First-principles data

MoAg (space group Cmmm) / MACE-MPA-0 (machine-learned potential) / volume: 16.6 Å³/atom
1T-SnSe2 (space group P-3m1), at 1 GPa / PBE+D3(BJ) / volume: 24.8 Å³/atom; vs expt.: SnSe2 (P-3m1) at ambient pressure: volume 25.74 Å³/atom (diffraction)
Cr3Fe3Sn2 intermetallic (space group Amm2) / SevenNet-l3i5 (machine-learned potential) / volume: 13.7 Å³/atom
zirconium titanium silicide ZrTiSi2 (space group Pmc2_1), [001] axis strained uniaxially by +1% / DFT (r2SCAN) / volume: 16.4 Å³/atom
HfGeSi2O8 (space group Pm) / DFT (PBEsol) / volume: 9.3 Å³/atom
stannic oxide (space group P3_221) / revPBE / volume: 19.6 Å³/atom; vs expt.: SnO2 (P42/mnm): volume 11.91 Å³/atom (diffraction)
zinc-blende GaSb (space group F-43m), -0.75% uniaxial strain along [110] / DFT-LDA / volume: 27.7 Å³/atom
BaBrI (space group P3m1) / DFT-LDA / volume: 42.2 Å³/atom